We ran vdW-DF-cx on SnP2S6 (R3) and found that its calculated bandgap energy is 1.15 eV. Experimentally, it has a band gap of 2.3 eV (layered rhombohedral R3, single crystal, UV-Vis-NIR transmission).